Calculated properties

## rock-salt zirconium(IV) carbide
SevenNet-0 (machine-learned potential) results
arithmetic mean of the Voigt and Reuss shear moduli: 152.3 GPa
Hill-averaged Young's modulus: 377.8 GPa
elastic constant C11: 517.3 GPa
elastic constant C12: 105.4 GPa
elastic constant C44: 124.2 GPa
Poisson's ratio (Voigt–Reuss–Hill average): 0.240
lab value: shear modulus 168 GPa (average shear modulus), Young's modulus 400 GPa (ceramic, typical value), C11 472 GPa (rock salt, single crystal), C12 98.7 GPa (single crystal, 298 K, carbon-deficient, ZrC0.89 to ZrC0.94), C44 159.3 GPa (cubic, single crystal, 298 K), Poisson's ratio 0.2 (single crystal, 298 K)

## CaNi5 in P6/mmm
CHGNet 0.3.0 (machine-learned potential) results
arithmetic mean of the Voigt and Reuss shear moduli: 56.45 GPa
Hill-averaged Young's modulus: 148.6 GPa
elastic constant C11: 191.4 GPa
elastic constant C12: 87.83 GPa
elastic constant C13: 103.2 GPa
elastic constant C33: 256.0 GPa

## diamond cubic elemental silicon in Fd-3m
PBEsol results
arithmetic mean of the Voigt and Reuss shear moduli: 61.61 GPa
Hill-averaged Young's modulus: 151.6 GPa
elastic constant C11: 156.4 GPa
elastic constant C12: 62.39 GPa
elastic constant C44: 73.82 GPa
lab value: shear modulus 65.97 GPa (298 K, quasi-isotropic), Young's modulus 179 GPa (single crystal, 298 K, whisker), C11 167.72 GPa, C12 63.9 GPa (cubic, single crystal, 298 K), C44 79.6 GPa (diamond, single crystal, pure)

## ZnBe3S3Se in R3m
PET-OMat-S (machine-learned potential) results
arithmetic mean of the Voigt and Reuss shear moduli: 51.09 GPa
Hill-averaged Young's modulus: 126.1 GPa
elastic constant C11: 148.3 GPa
elastic constant C12: 43.66 GPa
elastic constant C13: 37.08 GPa
elastic constant C33: 181.4 GPa

## AlGa4InP6 in P3m1
GFN1-xTB (tight binding) results
arithmetic mean of the Voigt and Reuss shear moduli: 36.41 GPa
Hill-averaged Young's modulus: 93.30 GPa
elastic constant C11: 121.4 GPa
elastic constant C12: 49.31 GPa
elastic constant C13: 37.09 GPa
elastic constant C33: 151.1 GPa

## InBPSb in Pmm2
SevenNet-l3i5 (machine-learned potential) results
remark: doubtful: the cell is unstable against strain in DFT
arithmetic mean of the Voigt and Reuss shear moduli: 28.34 GPa
Hill-averaged Young's modulus: 75.04 GPa
Poisson's ratio (Voigt–Reuss–Hill average): 0.324
vL (polycrystal): 4.433 km s⁻¹
transverse elastic wave velocity in the polycrystal: 2.263 km s⁻¹
Debye temperature (elastic): 274.1 K

## In3Ga2Sb5 in R3m
MACE-MPA-0 (machine-learned potential) results
arithmetic mean of the Voigt and Reuss shear moduli: 19.99 GPa
Hill-averaged Young's modulus: 52.06 GPa
elastic constant C11: 75.88 GPa
elastic constant C12: 29.86 GPa
elastic constant C13: 24.88 GPa
elastic constant C33: 83.93 GPa

## Zn3Mn in Pm-3m
PBEsol results
remark: not the ground state; doubtful: differences from other cells or methods may come from unequal k-meshes, smearings or other settings
arithmetic mean of the Voigt and Reuss shear moduli: 59.86 GPa
Hill-averaged Young's modulus: 150.4 GPa
elastic constant C11: 154.1 GPa
elastic constant C12: 77.57 GPa
elastic constant C44: 80.83 GPa

## GeSnO3 in Pm-3m
PBEsol results
arithmetic mean of the Voigt and Reuss shear moduli: 73.84 GPa
Hill-averaged Young's modulus: 191.5 GPa
elastic constant C11: 304.8 GPa
elastic constant C12: 82.77 GPa
elastic constant C44: 55.90 GPa

## Al3NPAs in P3m1
r2SCAN results
arithmetic mean of the Voigt and Reuss shear moduli: 45.76 GPa
Hill-averaged Young's modulus: 119.1 GPa
elastic constant C11: 152.8 GPa
elastic constant C12: 76.63 GPa
elastic constant C13: 53.59 GPa
elastic constant C33: 234.0 GPa

## AlIn2N3 in Immm, fixed Sc2AlN3 cell
r2SCAN results
arithmetic mean of the Voigt and Reuss shear moduli: 159.7 GPa
Hill-averaged Young's modulus: 403.5 GPa
Poisson's ratio (Voigt–Reuss–Hill average): 0.263
vL (polycrystal): 7.940 km s⁻¹
transverse elastic wave velocity in the polycrystal: 4.500 km s⁻¹

## In4GeO8 in C2/m
MACE-MPA-0 (machine-learned potential) results
arithmetic mean of the Voigt and Reuss shear moduli: 40.75 GPa
Hill-averaged Young's modulus: 103.8 GPa
Poisson's ratio (Voigt–Reuss–Hill average): 0.274
vL (polycrystal): 4.685 km s⁻¹
transverse elastic wave velocity in the polycrystal: 2.615 km s⁻¹
Debye temperature (elastic): 358.4 K

## Hf2V2Si3Ge in Pm
SevenNet-l3i5 (machine-learned potential) results
arithmetic mean of the Voigt and Reuss shear moduli: 57.84 GPa
Hill-averaged Young's modulus: 152.4 GPa

## indium monophosphide in P6_3/mmc
PET-OMAD-S (machine-learned potential) results
arithmetic mean of the Voigt and Reuss shear moduli: 22.77 GPa
Hill-averaged Young's modulus: 62.14 GPa
relative energy vs. the sphalerite-type polymorph: 245.3 meV/atom
Poisson's ratio (Voigt–Reuss–Hill average): 0.364
vL (polycrystal): 4.278 km s⁻¹
transverse elastic wave velocity in the polycrystal: 1.975 km s⁻¹
lab value: InP (F-43m): shear modulus 34.3 GPa (isotropic average of measured elastic constants), Young's modulus 95 GPa (polycrystal), Poisson's ratio 0.292 (isotropic average of measured elastic constants); InP (zincblende, F-43m): longitudinal speed of sound 5.13 km/s (300 K), transverse speed of sound 3.1 km/s (300 K)

## CdGaCu in Pmmm
PET-OMAD-S (machine-learned potential) results
arithmetic mean of the Voigt and Reuss shear moduli: 29.92 GPa
Hill-averaged Young's modulus: 79.59 GPa
Poisson's ratio (Voigt–Reuss–Hill average): 0.330
vL (polycrystal): 3.901 km s⁻¹
transverse elastic wave velocity in the polycrystal: 1.966 km s⁻¹
Debye temperature (elastic): 252.5 K

## Ti3Pb2CaO9 in P4mm
MACE-MPA-0+D3(BJ) (machine-learned potential) results
arithmetic mean of the Voigt and Reuss shear moduli: 42.56 GPa
Hill-averaged Young's modulus: 111.1 GPa
elastic constant C11: 263.3 GPa
elastic constant C12: 103.8 GPa
elastic constant C13: 74.97 GPa
elastic constant C33: 67.83 GPa

## In2Ag9Au in Cmmm
PET-OMAD-S (machine-learned potential) results
arithmetic mean of the Voigt and Reuss shear moduli: 31.35 GPa
Hill-averaged Young's modulus: 85.70 GPa

## ReW2O9 in Cmmm
PET-OMat-S (machine-learned potential) results
arithmetic mean of the Voigt and Reuss shear moduli: 130.5 GPa
Hill-averaged Young's modulus: 327.3 GPa
Poisson's ratio (Voigt–Reuss–Hill average): 0.254
vL (polycrystal): 7.616 km s⁻¹
transverse elastic wave velocity in the polycrystal: 4.373 km s⁻¹
Debye temperature (elastic): 597.8 K

## AlGa2N2As in P3m1
PET-OMat-S (machine-learned potential) results
arithmetic mean of the Voigt and Reuss shear moduli: 56.61 GPa
Hill-averaged Young's modulus: 144.2 GPa
elastic constant C11: 174.5 GPa
elastic constant C12: 69.38 GPa
elastic constant C13: 56.62 GPa
elastic constant C33: 247.1 GPa

## SnZn4SiO8 in F-43m
PBE results
arithmetic mean of the Voigt and Reuss shear moduli: 39.63 GPa
Hill-averaged Young's modulus: 109.7 GPa
elastic constant C11: 183.4 GPa
elastic constant C12: 143.5 GPa
elastic constant C44: 62.59 GPa

## Cu3Se2 in P4mm
PET-OMAD-S (machine-learned potential) results
arithmetic mean of the Voigt and Reuss shear moduli: 23.15 GPa
Hill-averaged Young's modulus: 63.25 GPa
elastic constant C11: 119.6 GPa
elastic constant C12: 51.00 GPa
elastic constant C13: 61.18 GPa
elastic constant C33: 122.3 GPa

## Fe3PtNi8 in C2/m
MACE-MPA-0 (machine-learned potential) results
arithmetic mean of the Voigt and Reuss shear moduli: 101.2 GPa
Hill-averaged Young's modulus: 262.7 GPa

## ordered Ge2.5Si0.5N4 in F-43m
SevenNet-0+D3(BJ) (machine-learned potential) results
arithmetic mean of the Voigt and Reuss shear moduli: 139.8 GPa
Hill-averaged Young's modulus: 355.6 GPa
elastic constant C11: 378.4 GPa
elastic constant C12: 200.7 GPa
elastic constant C44: 189.4 GPa
Poisson's ratio (Voigt–Reuss–Hill average): 0.272

## elemental sulfur in P3_221
SevenNet-0 (machine-learned potential) results
remark: doubtful: it relaxed to a cell whose proportions differ from the given one's by over 8%
arithmetic mean of the Voigt and Reuss shear moduli: 1.65 GPa
Hill-averaged Young's modulus: 4.34 GPa
Poisson's ratio (Voigt–Reuss–Hill average): 0.316
lab value: S (Fddd): Young's modulus 19.5 GPa; S (amorphous, glassy): Poisson's ratio 0.379 (273 K); S (orthorhombic, Fddd): shear modulus 5.3 GPa (single crystal, 298 K, isotropic aggregate value)